Benchmark for KNa2AuO2 (Pnnm)

Volume
- calculated, r²SCAN50+SOC: 17.33 Å³/atom
- calculated, PBE: 18.86 Å³/atom
- calculated, PBEsol: 17.91 Å³/atom
- calculated, HSE06: 18.22 Å³/atom
- calculated, N12: 18.02 Å³/atom
- calculated, WC: 17.87 Å³/atom
- calculated, LDA: 16.82 Å³/atom
- calculated, r²SCAN+rVV10: 17.46 Å³/atom
- calculated, r2SCAN: 17.87 Å³/atom
- calculated, MACE-MPA-0 (machine-learned potential): 18.87 Å³/atom
- calculated, SevenNet-l3i5 (machine-learned potential): 18.87 Å³/atom
- experiment: 18.71 Å³/atom (diffraction)